DFT results

DFT-PBE predicts that monoclinic Al2TaNbO8 (Cm) (-2% biaxial strain parallel to (010)) has a m_e* of 1.40 m0.

Measurements on GaAl2N3 (alloy, P63mc) find a band gap of 4.87 eV (film, optical transmittance and reflectance). HSE06@PBE gives GaAl2N3 (Immm) a calculated smallest valence-to-conduction band gap at the same k-point of 4.165 eV.